Calculated properties

r²SCAN predicts that CuNiF7 (space group P-1) has a compression modulus of 21 GPa. In experiments on MnO (Fm-3m), the bulk modulus is 162 GPa (powder, static compression to 60 GPa). r²SCAN+U predicts that manganous oxide (space group Pca2_1) has a compression modulus of 109 GPa.